| crystal | symmetry | case | measured | theory | remark | theoretical band gap [eV] |
|---|---|---|---|---|---|---|
| LiCu3TiS4 | P-43m | - | band gap 2.23 eV (powder, diffuse reflectance) | DFT (PBE) | - | 1.5 |
| Bi4Si3O12 | I-43d | - | optical gap 4.35 eV (single crystal, transmission cut-off wavelength) | HSE06+D3 | - | 5.4 |
| In4Ba5Te4S7 | Imm2 | - | band gap 2.13 eV (optical absorption edge) | revPBE | - | 1.3 |
| Sn2ZnK2Se6 | P4/ncc | on the r2SCAN+rVV10 structure | Sn2ZnK2Se6 (tetragonal): band gap 1.71 eV | HISS | - | 2.8 |
| rutile-type MnF2 | - | on the r2SCAN+U structure | band gap 9.0 eV (rutile) | HLE17 | - | 4.9 |
| Ba2GdInSe5 | Cmc21 | on the r2SCAN+rVV10 structure | band gap 2.24 eV (diffuse reflectance) | r2SCAN0 | - | 2.9 |
| phenakite-type BeLi2F4 | - | - | - | r2SCAN meta-GGA | - | 8.6 |
| InF3 | R-3c | - | band gap 8.2 eV | r2SCAN meta-GGA | - | 5.1 |
| SnCu2Tl2S4 | Ibam | on the r2SCAN structure | band gap 1.4 eV (powder) | HSE06 with spin-orbit coupling | - | 0.9 |
| NdPO4 | P2_1/c | - | - | PBE0 | 4f levels left out | 8.3 |
| HgCs2Se2 | Pbam | on the r2SCAN+rVV10 structure | optical gap 2.9 eV (powder, diffuse reflectance onset) | PBEsol with ACBN0's U's | - | 2.8 |
| chalcopyrite SnCdP2 | I-42d | on the r2SCAN+rVV10 structure | band gap 1.17 eV (chalcopyrite, direct, lowest interband transition A) | G0W0@HSE06 | - | 1.3 |
| α-KHF2 | I4/mcm | - | - | B3LYP | - | 9.3 |
| xenotime YPO4 | I4_1/amd | on the r2SCAN structure | optical gap 8.55 eV (powder, 7 K, exciton peak in VUV luminescence excitation spectrum) | HLE17 | - | 6.7 |
| alpha-CoI2 | P-3m1 | on the r2SCAN+U+rVV10 structure | - | G0W0@HSE06 with spin-orbit coupling | - | 3.3 |
| In2Ba2Se5 | Pbca | on the r2SCAN+rVV10 structure | - | G0W0@r2SCAN, plus r2SCAN's shift by spin-orbit coupling | - | 2.8 |
| Ba3GeS5 | Pnma | - | band gap 3.0 eV (orthorhombic, single crystal) | HSEsol | - | 3.2 |
| orthorhombic perovskite ScNdO3 | - | - | ScNdO3 (Pnma): band gap 5.52 eV (film, ellipsometry) | HSEsol | 4f levels left out | 6.2 |
| baryte (BaSO4) | - | - | - | B3LYP | - | 8.2 |
| ZnEuGeS4 | Fddd | - | ZnEuGeS4 (orthorhombic, Fdd2): band gap 2.26 eV (single crystal) | B3LYP | - | 1.5 |
| InBiBa2S5 | Cmc2_1 | - | band gap 1.55 eV | HSE06 hybrid DFT | - | 2.4 |
| 2H-WSe2 | - | on the r2SCAN+rVV10 structure | band gap 1.32 eV (layered bulk crystal, scanning tunnelling spectroscopy) | LAK | - | 1.2 |
| BaV2O8Se | Pnma | - | band gap 2.13 eV (powder, UV-vis diffuse reflectance) | rVV10 | - | 1.8 |
| YbAs | Fm-3m | - | band gap 0 eV (a metal, no gap) | vdW-DF-cx | - | 0.0 |